Calculated properties

Calculations on Ga₄NP₂As (No. 25) with OFR2 yield a theoretical band gap of 0.00 eV.
Calculations on LaVO₄ (No. 125) (at 1.5 GPa) with SCAN+rVV10 yield a theoretical band gap of 2.87 eV. As measured, LaVO4 (monoclinic monazite, P21/c) at ambient pressure has a band gap of 3.5 eV (powder).
With HSE06 hybrid DFT, we obtain for Mo₃Ru₅ (No. 187) a theoretical band gap of 0.00 eV.
With r2SCAN meta-GGA, we obtain for GaAl₂As₂Sb (No. 119) (at 3 GPa) a theoretical band gap of 1.38 eV.